ordered PbS0.6Se0.4 (space group No. 166) / optB88-vdW (remark: without LO-TO splitting) / highest-frequency Γ mode without LO–TO splitting: 218 cm-1
ordered In0.25Ga0.5Al0.25P (space group No. 121) / rVV10 (remark: without LO-TO splitting) / highest-frequency Γ mode without LO–TO splitting: 429 cm-1
PdF4 (space group No. 43), +2.4% isotropic strain within the (001) plane / DFT-PBEsol (remark: without LO-TO splitting) / highest-frequency Γ mode without LO–TO splitting: 657 cm-1
27R-SiC, ε_[1-100] = +1.5%, uniaxial / MEAM (force field) (remark: without LO-TO splitting) / highest-frequency Γ mode without LO–TO splitting: 1197 cm-1 [lab value: unstrained SiC (3-layer polytype, F-43m): highest zone-centre phonon = 795 cm⁻¹ (Raman)]
InGa3Al3N7 (space group No. 160) / PET-OMAD-S (machine-learned potential) (remark: without LO-TO splitting) / highest-frequency Γ mode without LO–TO splitting: 783 cm-1
MgI2 (space group No. 166) / PBEsol+D3(BJ) (remark: without LO-TO splitting) / highest-frequency Γ mode without LO–TO splitting: 277 cm-1
KH4WNS4 (space group I-4) / HSE06+D3 (remark: without LO-TO splitting) / highest-frequency Γ mode without LO–TO splitting: 3267 cm-1
TiRuIrAl (space group No. 216) / PET-OMat-S (machine-learned potential) (remark: without LO-TO splitting) / highest-frequency Γ mode without LO–TO splitting: 313 cm-1
ordered Hf0.5Ti0.5Zn2 (space group No. 47) / DFT-PBEsol (remark: without LO-TO splitting) / highest-frequency Γ mode without LO–TO splitting: 261 cm-1
Hf3InN (space group Pm-3m), on the lattice of Ti3InN / HISS (remark: without LO-TO splitting) / highest-frequency Γ mode without LO–TO splitting: 685 cm-1
Sn3Ge8Pb (space group P3m1) / DFT-PBEsol (remark: without LO-TO splitting) / highest-frequency Γ mode without LO–TO splitting: 254 cm-1
CdHg4Te5 (space group I-4m2) / PET-MAD-S 1.6 (machine-learned potential) (remark: without LO-TO splitting) / highest-frequency Γ mode without LO–TO splitting: 143 cm-1 [lab value: Hg0.8Cd0.2Te (alloy, F-43m): highest zone-centre phonon = 152 cm⁻¹ (film, 300 K, far-infrared reflectivity)]
CsK3AuCl3 (space group No. 221), biaxially strained by +3% in the (111) plane, cell otherwise fixed / DFT-r2SCAN (remark: without LO-TO splitting) / highest-frequency Γ mode without LO–TO splitting: 144 cm-1
BaCu2Si (space group Pmmn) / DFT-HSE06 (remark: without LO-TO splitting) / highest-frequency Γ mode without LO–TO splitting: 289 cm-1
MgTi2Ir3 (space group No. 123) / HISS (remark: without LO-TO splitting) / highest-frequency Γ mode without LO–TO splitting: 373 cm-1
SrCu2Te2 (space group I4/mmm), +1.2% uniaxial strain along [100] / HSE12s+SOC (remark: without LO-TO splitting) / highest-frequency Γ mode without LO–TO splitting: 136 cm-1
tetragonal perovskite KNbO3 / DFT-r2SCAN (remark: without LO-TO splitting) / highest-frequency Γ mode without LO–TO splitting: 618 cm-1 [lab value: KNbO3 (orthorhombic perovskite, Amm2): highest zone-centre phonon = 601 cm⁻¹ (ceramic, Raman)]
CsPH2 (space group No. 44) / PET-MAD-S 1.6 (machine-learned potential) (remark: without LO-TO splitting) / highest-frequency Γ mode without LO–TO splitting: 2324 cm-1
Ba3FeBi2O9 (space group No. 164) / DFT-HSE06 (remark: without LO-TO splitting) / highest-frequency Γ mode without LO–TO splitting: 638 cm-1
Zn3V2O8 (space group No. 2) / DFT-HSE06 (remark: without LO-TO splitting) / highest-frequency Γ mode without LO–TO splitting: 943 cm-1
Rb2AgIrCl6 (space group No. 87) / DFT-r2SCAN (remark: without LO-TO splitting) / highest-frequency Γ mode without LO–TO splitting: 328 cm-1
MnNi5 (space group Cmmm), +3.38% shear strain between [100] and [010] / DFT-PBEsol (remark: without LO-TO splitting) / highest-frequency Γ mode without LO–TO splitting: 293 cm-1
AuCrO2 (space group No. 194) / MACE-MPA-0 (machine-learned potential) (remark: not the ground state; without LO-TO splitting) / highest-frequency Γ mode without LO–TO splitting: 563 cm-1
CdZn3O4 (space group P-4m2) / PET-OMat-S+D3(BJ) (machine-learned potential) (remark: without LO-TO splitting) / highest-frequency Γ mode without LO–TO splitting: 516 cm-1
PbCd4Se5 (space group No. 44), shear strain of +5.4% between the [100] and [010] directions / DFT-PBEsol (remark: without LO-TO splitting) / highest-frequency Γ mode without LO–TO splitting: 187 cm-1
CsNaHgSe2 (space group No. 119), in the unit cell of CsNaHgTe2 / WC (remark: without LO-TO splitting) / highest-frequency Γ mode without LO–TO splitting: 204 cm-1
Sr2Ta2O7 (space group Cmcm), at 5 GPa / DFT-r2SCAN (remark: without LO-TO splitting) / highest-frequency Γ mode without LO–TO splitting: 909 cm-1
HfGeP (space group No. 129) / PET-MAD-S 1.6 (machine-learned potential) (remark: without LO-TO splitting) / highest-frequency Γ mode without LO–TO splitting: 273 cm-1
Sr2CuGa3 (space group No. 187) / SevenNet-0 (machine-learned potential) (remark: without LO-TO splitting) / highest-frequency Γ mode without LO–TO splitting: 178 cm-1
CdAu2Al (space group P4/mmm) / DFT-HSE06 (remark: without LO-TO splitting) / highest-frequency Γ mode without LO–TO splitting: 226 cm-1
Na2HgBr2I2 (space group No. 1), in the unit cell of Ag2HgBr2I2 / PET-OMat-S (machine-learned potential) (remark: without LO-TO splitting) / highest-frequency Γ mode without LO–TO splitting: 162 cm-1
Pt5Au (space group P4/mmm), -2.4% biaxial strain in the (001) plane / EAM (force field) (remark: without LO-TO splitting) / highest-frequency Γ mode without LO–TO splitting: 147 cm-1